crystal	symmetry	case	theory	result	experiment
Sc$_{6}$Co$_{16}$Si$_{7}$ (scandium cobalt silicide)	Fm-3m	-	r2SCAN meta-GGA	largest site-resolved magnetic moment 1.24 μB; J$_{s}$ 0.00 T; absolute spin polarisation at the Fermi level 0.00 %; min(E$_{non}$-FM) − E$_{FM}$ -17 meV per magnetic atom	-
Pd$_{2}$B (palladium boride)	Pnnm	-	r2SCAN meta-GGA	volumetric mass density 9.76 g cm⁻³; energy above the convex hull of competing phases -32 meV/atom; cohesive energy per atom 5.07 eV per atom; electronic density of states at the Fermi level N(E$_{F}$) 0.26 per eV per atom	density 9.93 g/cm³ (orthorhombic, theoretical density)
schiavinatoite (NbBO$_{4}$)	-	-	HSE06 hybrid DFT	calculated E$_{g}$ (direct) 4.32 eV	-
ThNi$_{2}$B$_{2}$ (thorium nickel boride)	C2/c	without spin polarization	r2SCAN meta-GGA	cell volume per atom 12.8 Å³/atom	-
Ti2Re	I4/mmm	-	DFT (PBEsol)	bulk modulus K 168 GPa	-
Tc$_{3}$Co intermetallic	P6$_{3}$/mmc	-	DFT (PBEsol)	magnetization M 0.00 μB per atom	-
CuTaS$_{3}$ (copper tantalum sulfide)	Pnma	-	HSE06, with r²SCAN's spin-orbit correction	calculated absorber band gap in the cell 1.14 eV	optical gap 1.0 eV (roughly, at an unstated temperature, by diffuse reflectance, on a powder)
Ba$_{3}$Nb$_{2}$O$_{2}$(PO$_{4}$)$_{4}$	P-1	-	r²SCAN+rVV10	calculated energy band gap 3.79 eV	-
FeNi5P	P4/mmm	-	r2SCAN meta-GGA	shear modulus G 97 GPa; modulus of elasticity in tension 253 GPa	-
In$_{2}$GeS	I-42d	-	r²SCAN+rVV10	formation energy per atom -0.33 eV per atom	-
LiCaPaF$_{8}$ (lithium calcium protactinium fluoride)	Pmmm	-	r2SCAN meta-GGA	formation energy per atom -3.90 eV per atom	-
Sr$_{2}$Ca$_{2}$Sb$_{2}$O	I4/mmm	-	r²SCAN+rVV10	shear modulus G 36 GPa; modulus of elasticity in tension 88 GPa	-
Hf$_{3}$SiO$_{8}$ (110) surface	P-43m	-	r2SCAN meta-GGA	specific surface energy 2.05 J/m²	-
Gd2Ru2O7	Fd-3m	(110) surface	r2SCAN meta-GGA	specific surface energy 1.41 J/m²	-
Pt$_{3}$Se$_{4}$ (platinum selenide)	R-3m	-	rev-vdW-DF2	magnetization M 0.00 μB per atom	-
YNi$_{4}$As$_{2}$ (yttrium nickel arsenide)	P4$_{2}$/mnm	-	r2SCAN meta-GGA	shear modulus G 69 GPa; modulus of elasticity in tension 182 GPa	-
Th$_{3}$B$_{2}$C$_{3}$	P2/m	-	r²SCAN+rVV10	cell volume per atom 16.0 Å³/atom	-
NaSrAsS$_{4}$	Ama2	-	HSE06, with r²SCAN's spin-orbit correction	calculated absorber band gap in the cell 2.74 eV	-
Mn$_{3}$N (manganese nitride)	P6$_{3}$22	-	r²SCAN+rVV10	volumetric mass density 6.40 g cm⁻³; energy above the convex hull of competing phases 42 meV/atom; cohesive energy per atom 4.17 eV per atom; electronic density of states at the Fermi level N(E$_{F}$) 0.46 per eV per atom	-
Al$_{2}$TeSe$_{2}$	I4$_{1}$md	-	DD-r²SCANH with spin-orbit coupling	calculated energy band gap 3.85 eV	-
Mg$_{2}$MnGa$_{3}$ intermetallic	Cmcm	(111) slab	r2SCAN meta-GGA	specific surface energy 0.94 J/m²	-
AgZn2AlS4	I-42m	(101) surface	r2SCAN meta-GGA	specific surface energy 0.57 J/m²	-
Mg3GaN	Pm-3m	-	r2SCAN meta-GGA	volumetric mass density 3.37 g cm⁻³; energy above the convex hull of competing phases 91 meV/atom; cohesive energy per atom 3.00 eV per atom; electronic density of states at the Fermi level N(E$_{F}$) 0.27 per eV per atom	-
SmCuP$_{2}$ (samarium copper phosphide)	I4/mmm	(114) slab	r2SCAN meta-GGA	specific surface energy 0.96 J/m²	-